First-principles data

We ran PBE on BaCaHf2O6 [Pmm2] and found that its Hill shear modulus is 75.16 GPa, its Young's modulus (Voigt–Reuss–Hill average) is 192.1 GPa, its ν_VRH is 0.278, its longitudinal wave velocity of the polycrystalline aggregate is 5.800 km/s and its polycrystalline transverse sound velocity is 3.216 km/s. As measured, ZnO (wurtzite, P63mc) has a Young's modulus of 124 GPa. As measured, ZnO (zincite, P63mc) has a shear modulus of 46.8 GPa (single crystal, 298 K). We ran PBE on zinc blende ZnO and found that its Hill shear modulus is 40.59 GPa, its Young's modulus (Voigt–Reuss–Hill average) is 110.3 GPa, its single-crystal elastic constant C11 is 157.2 GPa, its single-crystal elastic constant C12 is 116.8 GPa and its single-crystal elastic constant C44 is 64.63 GPa. Experiment gives PbS (Fm-3m) a shear modulus of 31.9 GPa (galena, 298 K, Voigt-Reuss-Hill average), a Young's modulus of 83.3 GPa (galena, isotropic mean value for mineral), a C11 of 127 GPa (rock salt, 300 K), a C12 of 29.8 GPa (galena, single crystal, 298 K) and a C44 of 23 GPa (300 K). When galena (PbS) [Fm-3m] is calculated with revTPSS, the Hill shear modulus is 31.01 GPa, the Young's modulus (Voigt–Reuss–Hill average) is 79.20 GPa, the single-crystal elastic constant C11 is 147.1 GPa, the single-crystal elastic constant C12 is 15.29 GPa and the single-crystal elastic constant C44 is 17.71 GPa. We ran PBE on Ca3O4Zn [Pm-3m] and found that its Hill shear modulus is 73.21 GPa, its Young's modulus (Voigt–Reuss–Hill average) is 180.6 GPa, its energy relative to the Imm2 phase is -20.70 meV/atom, its ν_VRH is 0.233 and its longitudinal wave velocity of the polycrystalline aggregate is 7.335 km/s. When lanthanum arsenide [F-43m] is calculated with MACE-MPA-0 (machine-learned potential), the Hill shear modulus is 2.23 GPa, the Young's modulus (Voigt–Reuss–Hill average) is 6.58 GPa and the total energy with respect to the NaCl-type structure is 503.1 meV/atom. We ran PET-OMAD-S (machine-learned potential) on Li7Sn2 [Cmmm] and found that its Hill shear modulus is 22.03 GPa, its Young's modulus (Voigt–Reuss–Hill average) is 52.35 GPa, its ν_VRH is 0.188, its longitudinal wave velocity of the polycrystalline aggregate is 4.324 km/s, its polycrystalline transverse sound velocity is 2.680 km/s and its elastic-constant Debye temperature TD is 340.8 K. When Nb5C6 [P63/mcm] is calculated with PET-OMat-S (machine-learned potential), the Hill shear modulus is 124.2 GPa, the Young's modulus (Voigt–Reuss–Hill average) is 316.8 GPa, the single-crystal elastic constant C11 is 415.0 GPa, the single-crystal elastic constant C12 is 120.7 GPa, the single-crystal elastic constant C13 is 169.6 GPa and the single-crystal elastic constant C33 is 370.5 GPa. When I5La3Si [P-1] is calculated with PET-OMAD-S (machine-learned potential), the Hill shear modulus is 5.19 GPa, the Young's modulus (Voigt–Reuss–Hill average) is 13.55 GPa, the ν_VRH is 0.305, the longitudinal wave velocity of the polycrystalline aggregate is 1.905 km/s, the polycrystalline transverse sound velocity is 1.010 km/s and the elastic-constant Debye temperature TD is 99.00 K. When Ag3Br2Cl [P-3m1] is calculated with GFN1-xTB (tight binding), the Hill shear modulus is 9.17 GPa, the Young's modulus (Voigt–Reuss–Hill average) is 26.10 GPa, the single-crystal elastic constant C11 is 70.98 GPa, the single-crystal elastic constant C12 is 49.15 GPa and the single-crystal elastic constant C13 is 52.89 GPa. We ran MACE-MPA-0+D3(BJ) (machine-learned potential) on La2NbO8Ta [P2] and found that its Hill shear modulus is 57.76 GPa, its Young's modulus (Voigt–Reuss–Hill average) is 152.2 GPa, its ν_VRH is 0.317, its longitudinal wave velocity of the polycrystalline aggregate is 5.630 km/s, its polycrystalline transverse sound velocity is 2.912 km/s and its elastic-constant Debye temperature TD is 404.6 K. In the lab, SnO2 (P42/mnm) shows a shear modulus of 101.7 GPa, a Young's modulus of 263 GPa (298 K), a C11 of 262 GPa (single crystal, ultrasonic pulse superposition), a C12 of 177.2 GPa (single crystal), a C13 of 155.5 GPa (cassiterite (rutile structure), 298 K) and a C33 of 449 GPa (single crystal, ultrasonic pulse superposition). We ran PBEsol on tetragonal rutile tin dioxide and found that its Hill shear modulus is 89.48 GPa, its Young's modulus (Voigt–Reuss–Hill average) is 232.6 GPa, its single-crystal elastic constant C11 is 233.2 GPa, its single-crystal elastic constant C12 is 164.2 GPa, its single-crystal elastic constant C13 is 144.7 GPa and its single-crystal elastic constant C33 is 409.7 GPa. We ran MACE-MPA-0 (machine-learned potential) on H3ILi4O3 [P2_1/m] and found that its Hill shear modulus is 7.98 GPa, its Young's modulus (Voigt–Reuss–Hill average) is 21.01 GPa, its ν_VRH is 0.316, its longitudinal wave velocity of the polycrystalline aggregate is 3.713 km/s, its polycrystalline transverse sound velocity is 1.925 km/s and its elastic-constant Debye temperature TD is 263.6 K. We ran PET-OMat-S (machine-learned potential) on Nb6NiZn [Pm-3] and found that its Hill shear modulus is 62.99 GPa, its Young's modulus (Voigt–Reuss–Hill average) is 167.0 GPa, its single-crystal elastic constant C11 is 295.8 GPa, its single-crystal elastic constant C12 is 91.71 GPa and its single-crystal elastic constant C44 is 45.13 GPa. When RuRh2Co3 [P3m1] is calculated with MACE-MPA-0 (machine-learned potential), the Hill shear modulus is 116.9 GPa, the Young's modulus (Voigt–Reuss–Hill average) is 301.4 GPa, the single-crystal elastic constant C11 is 440.5 GPa, the single-crystal elastic constant C12 is 172.0 GPa, the single-crystal elastic constant C13 is 133.8 GPa and the single-crystal elastic constant C33 is 396.1 GPa. When N3Ta2V [P-6m2] is calculated with SevenNet-0 (machine-learned potential), the Hill shear modulus is 120.9 GPa, the Young's modulus (Voigt–Reuss–Hill average) is 322.9 GPa, the single-crystal elastic constant C11 is 532.4 GPa, the single-crystal elastic constant C12 is 265.7 GPa, the single-crystal elastic constant C13 is 163.6 GPa and the single-crystal elastic constant C33 is 691.8 GPa. We ran PBEsol on PNbS4 [I-4] (remark: doubtful) and found that its Hill shear modulus is 5.20 GPa, its Young's modulus (Voigt–Reuss–Hill average) is 13.73 GPa, its single-crystal elastic constant C11 is 19.69 GPa, its single-crystal elastic constant C12 is 3.80 GPa, its single-crystal elastic constant C13 is 13.62 GPa and its single-crystal elastic constant C33 is 26.26 GPa.